Computed values

We ran HSE06+D3 on triclinic CdTcI2Cl4 (P-1) and found that its calculated band gap is 0.91 eV.
When SrMn2UO6 (Fm-3m) is calculated with r2SCAN+U, the energy of formation is -1.95 eV/atom.
When monoclinic La3Cu3As4 (C2/m) is calculated with r2SCAN+rVV10, the volume is 22.0 Å³/atom.
When trigonal Sc2CuGa3 (P3m1) is calculated with r2SCAN, the net moment is 0.00 μB/atom.
When tetragonal Pt2NiAl (P4/mmm) is calculated with PBE, the bulk modulus is 208 GPa.
We ran r2SCAN on monoclinic MnCoGe2 (P21) and found that its density is 8.27 g/cm³, its energy above competing phases is 169 meV/atom, its cohesive energy is 3.94 eV/atom and its states at Fermi level is 0.48 per eV per atom.
When tetragonal SrSO4 (I-42m) is calculated with HSE06, the calculated least direct gap is 8.18 eV and the density is 3.51 g/cm³. Experimentally, SrSO4 (celestite, Pnma) has a density of 4 g/cm³ (specific gravity, rounded).
When rhombohedral AgYSe2 (R-3m) is calculated with r2SCAN, the density is 6.10 g/cm³, the energy above competing phases is 39 meV/atom and the cohesive energy is 4.41 eV/atom. In the lab, AgYSe2 (orthorhombic, AgErSe2 type, P212121) shows a density of 5.79 g/cm³ (X-ray density).
We ran r2SCAN on cubic Sr2Pb (Fm-3m) and found that its energy of formation is -0.69 eV/atom.
When rhombohedral Pb3SnSb2Te4 (R-3m) is calculated with r2SCAN+rVV10, the volume is 32.6 Å³/atom.
When Pr4SbO4I (Cmmm) is calculated with PBE (remark: 4f moments left out), the net moment is 0.00 μB/atom.
We ran r2SCAN+D4 on orthorhombic CuF2 (Pna21) and found that its volume is 11.2 Å³/atom. When CuF2 (P21/c) is measured, the volume is 11.45 Å³/atom (diffraction).
We ran the free ion's multiplets on hexagonal Sm5Bi3 (P63/mcm) and found that its free f ion's effective moment at 300 K is 1.6 μB.
When tetragonal trirutile CrTa2O6 is calculated with PBE, the density is 8.15 g/cm³, the energy above competing phases is 47 meV/atom, the cohesive energy is 6.87 eV/atom and the states at Fermi level is 0.29 per eV per atom.
We ran r2SCAN+U, with Eu²⁺ and U = 5 eV on Ba2EuO3 (P-3m1) and found that its position of the lowest empty 4f level by r2SCAN+U is 12.5 eV and its position of the highest filled 4f level by r2SCAN+U is 2.0 eV.
We ran r2SCAN on monoclinic FeF4 (P21/c) and found that its density is 3.51 g/cm³, its energy above competing phases is -60 meV/atom and its cohesive energy is 3.83 eV/atom.